[r2SCAN] BaAgNaSe2 (Cmme), on the lattice of BaAgCuSe2: effective mass of electrons = 0.20 mₑ
[r2SCAN] lithium iron dioxide (#141), UUDD spin arrangement (remark: doubtful): energy relative to the FM-initialized state = 7.114 meV per Fe atom
[optB88-vdW] ZrV2S (#63): average DOS within approximately ±0.2 eV of the Fermi level = 0.588 states/eV per atom
[TPSSh] Cd5ZnS3Te3 (#8): computed E_g (direct) = 1.406 eV
[PET-OMat-S (machine-learned potential)] Mn4Fe2InGa (#47): E_form = 0.09 eV per atom
[MACE-MPA-0 (machine-learned potential)] TiSi3TaC5 (P3m1): Hill shear modulus = 86.35 GPa, Young's modulus E in the Hill approximation = 224.2 GPa, stiffness matrix element C11 = 323.1 GPa, stiffness matrix element C12 = 122.5 GPa, stiffness matrix element C13 = 103.6 GPa, stiffness matrix element C33 = 358.6 GPa
[MS-PBEl] NaUN4 (R-3m): E_form = 0.65 eV per atom
[r2SCAN] Ta2CrPd9 (#123): average DOS within approximately ±0.4 eV of the Fermi level = 0.401 states/eV per atom, spin polarization ratio near the Fermi energy = 43.16 %, highest spin moment of any atom = 3.840 Bohr magnetons
[r2SCAN] molybdic oxide (#63), -0.8% biaxial strain parallel to (100): computed E_g (direct) = 1.214 eV [lab value: MoO3 (orthorhombic alpha-MoO3, Pnma): smallest direct gap = 3.2 eV (nanostructure, diffuse reflectance spectroscopy)]
[PBEsol] Eu2PBr (#166), +2% [11-20] uniaxial strain: Fermi velocity averaged over the Fermi surface = 0.459 10⁵ m/s, spin polarization ratio near the Fermi energy = 95.56 %, highest spin moment of any atom = 6.565 Bohr magnetons, strain-induced change in total energy = 1.830 meV per atom, tension-positive uniaxial stress = 1.251 GPa
[r2SCAN] LaIrPdSb2 (#129), -4.5% [001] uniaxial strain: length of lattice vector a = 4.723 Å, cell length c = 9.963 Å, calculated density = 10.18 g/cm³, mean nearest-neighbour distance = 2.774 Å, shortest Ir–X distance (X in the first shell) = 2.568 Å, first-shell Ir bond distance (max.) = 2.615 Å
[r2SCAN] Hg4ZnSeTe4 (#119): E_form = -0.27 eV per atom
[PBE+U] SrLa2FeO5 (I4/mcm): highest spin moment of any atom = 3.660 Bohr magnetons
[HSE06] LaHfNbO6 (P312): effective mass of electrons = 1.50 mₑ
[PBEsol] Sc3Pd2Zn3Ga (#174): computed VBM–CBM gap = 0.00 eV
[HSEsol] La2InO2 (#139), -1.6% biaxial strain parallel to (001): computed VBM–CBM gap = 0.00 eV